An As_Se center (next to 2 Ac, 3 Rb and 1 Y) in monoclinic Rb2AcYSe4 [#10] (1/16 substitution) was studied in DD-PBE0, where its calculated widest gap near the Fermi level equals 1.429 eV, its calculated gap between filled and empty levels equals 1.402 eV, its net spin moment of the cell equals 1 μB and its largest spin moment on one atom equals 0.333 μB.
trigonal Hf3Zr2S5Se5 [#156] was studied in HSE06+D3(BJ), where its calculated widest gap near the Fermi level equals 1.269 eV and its calculated gap between filled and empty levels equals 1.269 eV.
K substituting for Rb (16-fold site) in Rb4Au2O [P-1] (1 in 20) was studied in HISS, where its calculated widest gap near the Fermi level equals 1.546 eV and its calculated gap between filled and empty levels equals 1.546 eV.
P substituting for Se (next to 4 Cd) in Cd7HgS6Se2 [P3m1] (1 in 6) was studied in r2SCAN, where its calculated widest gap near the Fermi level equals 0.611 eV and its calculated gap between filled and empty levels equals 0.000 eV.
As measured, undoped BaSe3 (P-421m) has a band gap of 1.6 eV (powder, optical absorption edge). Within DD-RSH-CAM, a P_Se center (5-fold site) in orthorhombic barium triselenide (BaSe3) [#63] (1/24 substitution) is found to have a calculated widest gap near the Fermi level of 1.415 eV, a calculated gap between filled and empty levels of 1.415 eV, a net spin moment of the cell of 1 μB and a largest spin moment on one atom of 0.331 μB.
A neutral O vacancy (5-fold site) in MgLa2TiO6 [C2/m] (30-atom cell) was studied in PBEsol, where its calculated widest gap near the Fermi level equals 2.642 eV and its calculated gap between filled and empty levels equals 0.334 eV.
Within HISS, trigonal NbGaF6 [#149] is found to have a calculated widest gap near the Fermi level of 4.597 eV and a calculated gap between filled and empty levels of 4.597 eV.
Within HSE06, a Cs_K center in tetragonal RbKMg2Bi2 [#99] (1/4 substitution) is found to have a calculated widest gap near the Fermi level of 0.879 eV and a calculated gap between filled and empty levels of 0.879 eV.
monoclinic Ga3Al5As7Sb [#8] was studied in HSE06, where its calculated widest gap near the Fermi level equals 1.635 eV and its calculated gap between filled and empty levels equals 1.635 eV.
A neutral V_S center (next to 3 Mo) in a sheet of Ta2WMo2S10 (30-atom supercell) was studied in r2SCAN, where its calculated widest gap near the Fermi level equals 0.377 eV and its calculated gap between filled and empty levels equals 0.112 eV.
In the lab, undoped Cu3N (anti-ReO3, Pm-3m) shows an optical gap of 1.92 eV (UV-vis absorption). Within LDA, a F_N center in cubic copper nitride (Cu3N) [#221] (1/8 substitution) is found to have a calculated widest gap near the Fermi level of 0.389 eV and a calculated gap between filled and empty levels of 0.389 eV.
In experiments on undoped K2Bi8Se13 (β, P21/m), the optical gap is 0.54 eV (approximate value, optical). An As_Bi center (site 2 of 4) in α-K2Bi8Se13 (1/16 substitution) was studied in LC-ωPBE, where its calculated widest gap near the Fermi level equals 5.543 eV and its calculated gap between filled and empty levels equals 5.543 eV.